Simulation summary

With HSE, we obtain for tetragonal K3CuS2 [I41/amd, no. 141] a calculated E_g^dir of 3.346 eV.

With r²SCAN+rVV10, we obtain for triclinic C6H10Cl4N4Ni [P-1, no. 2] (on the lattice of C6H10Cl4N4Pt) a calculated E_g^dir of 1.312 eV.

Calculations on trigonal ordered Ga2.5Al0.5NP2 [P3m1, no. 156] with SCAN0 (remark: doubtful: the k-mesh, or the interpolation on it, may be too coarse) yield a calculated E_g^dir of 0.691 eV.

With HSE, we obtain for tetragonal ordered Cd0.2Zn0.8O [I4/mmm, no. 139] a calculated E_g^dir of 3.097 eV.

With PBEsol0, we obtain for FeSi2 [Cmce] (+1.5% biaxial strain in the (100) plane) a calculated E_g^dir of 2.466 eV, an elastic strain energy of 8.560 meV atom⁻¹ and an avg. in-plane stress (+ = tension) of 7.551 GPa. In experiments on unstrained FeSi2 (beta, Cmce), the smallest direct gap is 0.85 eV (optical).

Calculations on triclinic C8H6N2O2S4 [P-1, no. 2] (at 6 GPa) with HSE06+D3 yield a calculated E_g^dir of 1.368 eV.

With HSE, we obtain for zircon scandium vanadate (+1% biaxial strain in the (001) plane) a calculated E_g^dir of 4.258 eV, an elastic strain energy of 1.757 meV atom⁻¹ and an avg. in-plane stress (+ = tension) of 2.616 GPa. In the lab, unstrained ScVO4 (I41/amd) shows an optical gap of 3.49 eV (77 K, lowest band of the luminescence excitation spectrum).

Calculations on monoclinic Mg2Cd4Se4TeS [Cm, no. 8] (on the lattice of Mg2Zn4Se4TeS) with HSE (remark: doubtful: a control may not isolate what it is meant to, or may not be quite as described) yield a calculated E_g^dir of 2.103 eV and a reciprocal of the direction-averaged inverse hole effective mass of 0.465 mₑ.

Calculations on triclinic KGaBr6 [P1, no. 1] with GW (G0W0@r²SCAN) yield a calculated E_g^dir of 5.094 eV.

With revM06, we obtain for kesterite CZTS (-3.6% uniaxial strain along [110], other dimensions held) a calculated E_g^dir of 3.211 eV.

Calculations on monoclinic C13H11Br2N2Sb [Cm, no. 8] with DSH yield a calculated E_g^dir of 4.466 eV.

Calculations on orthorhombic In4GaB2P7 [Imm2, no. 44] (+2% biaxial strain in the (010) plane) with HSE12 yield a calculated E_g^dir of 1.331 eV and a median photon energy of the optical transitions of 5.198 eV.